Within DFT-PBEsol, SrB2PtO6 [R-3] (-3.6% biaxial strain in the (0001) plane, other dimensions held) (remark: doubtful: two programs disagree under PBEsol) is found to have a strain energy of 36.25 meV atom⁻¹.
WIrCu4 [F-43m, no. 216] was studied in AM05, where its average volume per atom equals 12.0 A^3/atom.
Within DFT-PBEsol, NaLaTi2O6 (sodium lanthanum titanate) [P4/mmm, no. 123] is found to have a ΔH_f of -3.17 eV per atom.
Rh3Pd [Imm2, no. 44] (in the Co3Pd lattice) was studied in DFT-PBEsol, where its near-Fermi-level density of states (DOS, window half-width ≈ 0.2 eV) equals 1.433 states/eV per atom and its mean Fermi velocity ⟨v_F⟩ equals 3.268 10⁵ m/s.
Within PET-OMAD-S+D3(BJ) (machine-learned potential), MgZn5S3Te3 [P3m1, no. 156] is found to have an average volume per atom of 23.3 A^3/atom.
Within TASK, SrAg2Se2 [C2/c, no. 15] is found to have a theoretical direct band gap of 1.816 eV.
Ca6SO2Cl6 [P-31m, no. 162] was studied in MGGAC, where its harmonic mean of the directional hole effective masses equals 1.491 m0.
Mg6TiO8 [Fm-3m, no. 225] (under uniaxial strain of +1% in the [001] direction) was studied in PET-OMAD-S (machine-learned potential), where its average volume per atom equals 10.1 A^3/atom.
MoMnGe [P-62m, no. 189] was studied in DFT-PBEsol, where its ΔH_f equals -0.09 eV per atom.
Experimentally, Fe (Im-3m) has a volume of 11.70 Å³/atom (8 K, diffraction). Within DFT (LDA), bcc iron [Im-3m, no. 229] (parallel spin alignment) is found to have an average volume per atom of 10.4 A^3/atom.
Within mBEEF, Bi2RuFeO6 [P4/mmm, no. 123] is found to have a theoretical E_gap of 0.00 eV.
InGa3Tl4Se8 [P3m1, no. 156] was studied in rev-vdW-DF2, where its average volume per atom equals 28.6 A^3/atom.
Within DFT-PBEsol, Ti3Pb5 [Pmmm, no. 47] is found to have a near-Fermi-level density of states (DOS, window half-width ≈ 0.2 eV) of 0.678 states/eV per atom.
Within rev-vdW-DF2, WMoSeTe3 [P3m1] is found to have a unit-cell parameter a of 3.472 Å, a unit-cell parameter c of 27.71 Å, a crystal density of 8.514 g/cc and a mean NN distance of 2.688 Å.
Within OFR2, Co3PtNi4 [P4/mmm, no. 123] (remark: doubtful: it includes the strain energy of another functional's geometry) is found to have a ΔH_f of 0.02 eV per atom.
C14H16Cl2N2O6 [P-1, no. 2] was studied in HSE06+D3(BJ) (remark: doubtful), where its harmonic mean of the directional hole effective masses equals 5.276 m0.